Computed values

compound	space group	observed	theory	calculated E_gap [eV]
Y3NiAlS7	P6_3	-	HSE	2.92
pyrite-type MgTe2	Pa-3	-	HSE	1.82
KCeVWO6	Cm	-	r2SCAN+U	0.66
Pt2In2O7	Fd-3m	-	r²SCAN	2.74
BaAu2Ge	I-4m2	-	HSE	0.00
Sc2InS4	Fd-3m	-	HSE	0.00
MnGa2S4	Pm	MnGa2S4 (I-4): band gap = 3.47 eV (single crystal, in the basal plane, spectroscopic ellipsometry)	HSE	2.25
LuBiO3	C2/c	-	HSE	4.10